We ran MACE-MPA-0 (machine-learned potential) on V$_3$Co$_2$NiSi$_3$ in P3m1, No. 156 (uniaxial [1$\bar{1}$00] strain of +1.6%) and found that its mean atomic volume is 13.7 Å^3/atom.
When AgLi$_3$H$_8$N$_4$ in I$\bar{4}$, No. 82 (+3% (001) biaxial strain) is calculated with AM05, the mean atomic volume is 9.0 Å^3/atom.
We ran GGA-PBE on Si5Sn in R32 and found that its mean atomic volume is 18.0 Å^3/atom.
When Cd$_3$In$_2$SiO$_8$ in Cm, No. 8 (+1% (100) biaxial strain) is calculated with MACE-MPA-0 (machine-learned potential), the mean atomic volume is 13.8 Å^3/atom.
We ran GGA-PBE on TiSi3O8 in R-3m (R-3m order with 38% unlike pairs) and found that its mean atomic volume is 19.3 Å^3/atom.
We ran SevenNet-0 (machine-learned potential) on W2Mo5N7 in P-6m2 (-1.5% biaxial strain in the (0001) plane) and found that its mean atomic volume is 10.1 Å^3/atom.
When ordered Hf$_{0.5}$Ti$_{0.5}$B$_2$ in P6/mmm, No. 191 (uniaxial [0001] strain of +2.4%) is calculated with GGA-PBEsol, the mean atomic volume is 9.2 Å^3/atom.
When Co$_5$Ni$_3$Si$_2$Ge$_2$ in Pmm2, No. 25 is calculated with PET-OMat-S (machine-learned potential), the mean atomic volume is 11.2 Å^3/atom.
We ran GGA-PBEsol on MgLaScO$_4$ in I4mm, No. 107 and found that its mean atomic volume is 12.1 Å^3/atom.
When ZrNbGeSi in R3m, No. 160 is calculated with PET-OMat-S (machine-learned potential), the mean atomic volume is 18.8 Å^3/atom.
We ran GGA-PBE on WSO$_6$ in P4mm, No. 99 and found that its mean atomic volume is 12.9 Å^3/atom.
When Mn$_3$Ni$_4$Ge$_4$ in Immm, No. 71 is calculated with GGA-PBE, the mean atomic volume is 13.7 Å^3/atom.
We ran SevenNet-0 (machine-learned potential) on hexagonal WN in P$\bar{6}$m2, No. 187 (uniaxial [1$\bar{1}$00] strain of +0.8%) and found that its mean atomic volume is 10.4 Å^3/atom. Experimentally, unstrained WN (P-6m2) has a volume of 10.23 Å³/atom (diffraction).
When Sn4SiSe10 in P-3m1 is calculated with PBE+D3(BJ), the mean atomic volume is 24.5 Å^3/atom.
When LuAlHfO$_5$ in Amm2, No. 38 is calculated with optB88-vdW, the mean atomic volume is 13.4 Å^3/atom.
We ran GGA-PBEsol on In4TeSeS2 in Fmm2 and found that its mean atomic volume is 26.8 Å^3/atom.